First-principles data

crystal, space group, case, theory, remark, result, measured
tetragonal Lu2Ga, #139, -, optPBE-vdW, without LO-TO splitting, highest zone-center phonon 142 cm-1, -
orthorhombic CaMgSeS, #38, -, SevenNet-0+D3(BJ) (machine-learned potential), -, formation energy -1.71 eV/atom, -
La4Si3GeO14, Pm, on the lattice of Y4Si3GeO14, PBEsol, -, static dielectric constant 11.2, -
tetragonal HfZrTa2V4Ge4, #107, -, LDA, -, formation energy -0.57 eV/atom, -
tetragonal SrFeCoSi2, #119, -, PBEsol, without LO-TO splitting, highest zone-center phonon 421 cm-1, -
orthorhombic PdPt5Ge3, #38, -, LDA, -, formation energy -0.42 eV/atom, -
orthorhombic HfVTi2N4, #65, -, HSE06, "doubtful: the k-mesh, or the interpolation on it, may be too coarse", density of states within about 0.2 eV of the Fermi level 0.349 states/eV per atom, -
BaSrO4, Pmmn, 2 + 2 superlattice, r2SCAN+D3(BJ)-ATM, -, mean electronic relative permittivity 3.111; long-wavelength refractive index (mean over directions) 1.764, -
tetragonal AgIn4AlSe8, #111, -, PBEsol, -, volume 27.3 Å³/atom, -
rhombohedral Ge3C, #166, -, PET-OMat-S (machine-learned potential), -, formation energy 0.52 eV/atom, -
tetragonal MnCo5Sb, #123, -, r2SCAN, doubtful: it relaxed to a cell whose proportions differ from the given one's by over 8%, lowest optical phonon at the zone centre (negative if imaginary) 92.91 cm⁻¹, -
orthorhombic ScZnInO4, #74, -, r2SCAN, -, electron effective mass 0.30 m_e, -
tetragonal Hf2GaBi3, #115, -, PBEsol, -, density of states within about 0.2 eV of the Fermi level 0.455 states/eV per atom, -
orthorhombic InGa3As2Sb2, #38, -, PET-OMAD-S (machine-learned potential), -, bulk modulus 53 GPa, -
orthorhombic AgCNS, #58, ε_biax = +1.5% in the (001) plane, HSE06, -, calculated band gap 3.38 eV, "AgCNS (C2/c): band gap 3.4 eV (powder, nanostructure, diffuse reflectance)"
IrO2, P42/mnm, -, rev-vdW-DF2, -, density of states within about 0.2 eV of the Fermi level 0.483 states/eV per atom, -
orthorhombic Ta2ZrSi6, #21, -, TPSS, -, formation energy -0.57 eV/atom, -
cubic TiPdNiIn, #216, -, MACE-MPA-0 (machine-learned potential), -, bulk modulus 131 GPa, -
rhombohedral VNbCN, #166, -, PBEsol+DMFT, -, largest lasting moment of a d shell in the paramagnet 0.187 μB; largest instantaneous moment of a d shell 1.752 μB; mass enhancement of the quasiparticles 1.219, -
zinc blende boron phosphide, -, -1% uniaxial deformation along [110], PBEsol, -, "energy relative to the unstrained cell 1.421 meV/atom; uniaxial stress, positive in tension -3.927 GPa", -
tetragonal Pt2Au, #139, -, PET-OMat-S (machine-learned potential), -, lowest optical phonon at the zone centre (negative if imaginary) 74.59 cm⁻¹, -
orthorhombic SrYAgSe3, #63, -, PBEsol, -, electron effective mass 0.73 m_e, -
Cs2NiPdCoS4, C2/m, -, PBEsol, -, volume 24.3 Å³/atom, -
kesterite copper zinc germanium sulfide, #82, ε_biax = +3% in the (100) plane, r2SCAN, -, lowest optical phonon at the zone centre (negative if imaginary) 81.18 cm⁻¹, -